BaGaBO3F2 (P63/m): calculated and measured properties

Lattice constant a
- calculated, GGA-PBEsol: 4.88 Å
- calculated, r²SCAN: 4.894 Å
- expt.: 4.907 Å (diffraction)

Volume
- calculated, r2SCAN+rVV10: 12.18 Å³/atom
- calculated, r²SCAN: 12.42 Å³/atom
- calculated, GGA-PBEsol: 12.22 Å³/atom
- calculated, r2SCAN+D4: 12.28 Å³/atom
- calculated, PET-MAD-S 1.6+D3(BJ) (machine-learned potential): 12.23 Å³/atom
- calculated, SevenNet-l3i5+D3(BJ) (machine-learned potential): 12.66 Å³/atom
- expt.: 12.54 Å³/atom (diffraction)

Lattice constant c
- calculated, GGA-PBEsol: 9.484 Å
- calculated, r²SCAN: 9.576 Å
- expt.: 9.62 Å (single crystal, single-crystal X-ray diffraction)